Simulation summary

demicheleite-(Cl) (BiSCl) (space group Pnma) (scheme: MBD-FI, parts: chains) was studied in PBE+MBD-FI, where its PBE+MBD-FI volume per atom equals 26.94 Å^3/atom and its binding energy of chains in PBE+MBD-FI equals 227 meV/Å. As measured, it has a volume of 25.79 Å³/atom (diffraction).